Calculations on SrCaSi (#216) with DFT-LDA yield an elastic stiffness constant C44 of 15.87 GPa, a Voigt-Reuss-Hill Poisson ratio ν_VRH of 0.265, a speed of sound (longitudinal, polycrystalline) of 4.885 km/s, a shear sound speed (polycrystalline) of 2.764 km/s and a Debye temperature from elastic wave velocities of 289.1 K. With rev-vdW-DF2, we obtain for Na2AgAs (Cmcm) (remark: doubtful: it includes the strain energy of another functional's geometry) an enthalpy of formation of -0.34 eV/atom. With rSCAN, we obtain for W2IrCu (Cmmm) (remark: doubtful: it includes the strain energy of another functional's geometry) an enthalpy of formation of 0.09 eV/atom. Calculations on Fr2Ag2TiTe4 (C222) with r2SCAN meta-GGA yield an enthalpy of formation of -0.86 eV/atom. With r²SCAN+SOC, we obtain for Pd4CuIn3 (#123) (fixed Pd4CuAl3 cell) a mean density of states in a window of roughly ±0.2 eV centred on EF of 0.290 states/eV per atom. Calculations on Cd3Zn4O7 (#160) with r²SCAN+rVV10 yield a V/N of 13.4 Å3/atom. With PET-MAD-S 1.6+D3(BJ) (machine-learned potential), we obtain for Ba3RaF8 (#221) a V/N of 20.1 Å3/atom. With optB88-vdW, we obtain for TiTaCu2 (#187) a mean density of states in a window of roughly ±0.2 eV centred on EF of 1.021 states/eV per atom. With r2SCAN meta-GGA, we obtain for CdSiBi2 (#122) (-1% [100] uniaxial strain) a lowest optical-branch frequency at the BZ center (negative for an imaginary mode) of 16.61 cm^-1. With DFT (PBEsol), we obtain for LuScCu2O2Te2 (#99) an elastic stiffness constant C13 of 55.20 GPa, an elastic stiffness constant C33 of 127.7 GPa, an elastic stiffness constant C44 of 21.02 GPa, a Voigt-Reuss-Hill Poisson ratio ν_VRH of 0.326, a speed of sound (longitudinal, polycrystalline) of 4.175 km/s and a shear sound speed (polycrystalline) of 2.123 km/s. With r2SCAN meta-GGA, we obtain for SnPb2SiO8 (#65) a Debye temperature from elastic wave velocities of 436.9 K. Calculations on Mg2Cd3Se2Te3 (Imm2) (at 2 GPa) with DFT (PBEsol) (remark: doubtful) yield a mean clamped-ion dielectric constant of 6.965 and a directionally averaged long-wavelength refractive index of 2.639. Calculations on ScAgSeTe (R-3m) (on the lattice of YAgSeTe) with HSE06 hybrid DFT yield a computed direct gap Eg,dir of 2.041 eV. With DFT (PBEsol), we obtain for Hg4STe2Se (#8) a G_Hill of 13.13 GPa, an isotropic Young's modulus in the Voigt–Reuss–Hill (VRH) scheme of 35.91 GPa, a Γ-point frequency of the computational cell's topmost phonon branch of 221.1 cm^-1, a mixing energy relative to Hg4SSe3 and Hg4STe3 in the Cm structure of 4.803 meV per atom, a Voigt-Reuss-Hill Poisson ratio ν_VRH of 0.367 and a speed of sound (longitudinal, polycrystalline) of 2.813 km/s. Calculations on alpha-germanium selenide (#62) (-0.5% [010] uniaxial strain) with rVV10 yield a V/N of 25.0 Å3/atom. Measurements on unstrained GeSe (Pnma) find a volume of 22.91 Å³/atom (diffraction). With HSE12, we obtain for VWGe4 (#12) a computed band gap of 0.00 eV. Calculations on BiSeCl (P3m1) with r²SCAN+D3(BJ) yield a lowest optical-branch frequency at the BZ center (negative for an imaginary mode) of 93.46 cm^-1. With DFT (PBEsol), we obtain for MgHgS2 (#160) a lowest optical-branch frequency at the BZ center (negative for an imaginary mode) of 43.23 cm^-1. Calculations on ZrGeC2 (#156) with DFT (PBEsol) yield an effective mass of electrons of 0.51 m_e. With r²SCAN+rVV10, we obtain for Al2InGa (#123) a V/N of 18.7 Å3/atom. With LAK, we obtain for Mn2CoZn (#99) (under an applied pressure of 2.5 GPa) a magnetic moment per atom of 2.18 Bohr magnetons per atom. Calculations on LaCoAl5 (#123) with optB88-vdW yield a mean density of states in a window of roughly ±0.2 eV centred on EF of 0.274 states/eV per atom. With r2SCAN meta-GGA, we obtain for Ba2Cu2CoO2S2 (I4/mmm) (remark: without LO-TO splitting) a maximum zone-center phonon frequency (no LO-TO splitting) of 462 cm^-1. Calculations on LiGeF3 (R3m) with r2SCAN meta-GGA yield an orientation-averaged phonon thermal conductivity at 300 K of 2.466 W/(m·K), an in-plane (⊥ c) lattice thermal conductivity at 300 K of 2.722 W/(m·K), a lattice thermal conductivity κL along c at 300 K of 1.952 W/(m·K) and a mean κ_lat of the monoisotopic crystal at T = 300 K of 2.482 W/(m·K). Calculations on Au2MnGeS4 (#82) with HSE06 hybrid DFT yield a harmonic mean of the directional hole effective masses of 0.746 m_e and a largest local magnetic moment (spin contribution) of 4.458 μB. Calculations on SbNO (#9) (ε_biax = +1% in the (001) plane, all other strains zero) with PET-OMat-S (machine-learned potential) yield a lowest optical-branch frequency at the BZ center (negative for an imaginary mode) of 137.7 cm^-1. Calculations on Mo2RhAl9 (#149) with DFT (PBEsol) yield a room-temperature resistivity of 46.2 micro-ohm cm. With r2SCAN meta-GGA, we obtain for GeSi5 (P3m1) (remark: without LO-TO splitting) a maximum zone-center phonon frequency (no LO-TO splitting) of 506 cm^-1. With r2SCAN meta-GGA, we obtain for Ni7Al (#139) ((100)-plane biaxial strain: -0.75%) a c-axis length of 13.93 Å, a ρ of 8.506 g/cm3, an average nearest-neighbor distance ⟨dNN⟩ of 2.442 Å, a shortest Ni–X distance (X in the first shell) of 2.424 Å, a longest Ni bond length in the first coordination shell of 2.503 Å and a perpendicular strain ε⊥ along the (100) normal of 0.873 %. Calculations on AlSeCl7 (#1) (under an applied pressure of 8 GPa) with r²SCAN+D3(BJ) yield a V/N of 20.6 Å3/atom. As measured, AlSeCl7 (P1) at ambient pressure has a volume of 28.02 Å³/atom (diffraction). Calculations on InAl2P3 (#119) (under an applied pressure of 2 GPa) with r2SCAN meta-GGA yield a computed band gap of 1.84 eV. Calculations on Mg2GeSiSb4 (I-4) with r2SCAN meta-GGA yield a ρ of 4.286 g/cm3, an average nearest-neighbor distance ⟨dNN⟩ of 2.655 Å, a unit cell dimension a of 6.409 Å, a c-axis length of 12.01 Å and an avg. NN distance at the Sb site (4 neighbors) of 2.721 Å.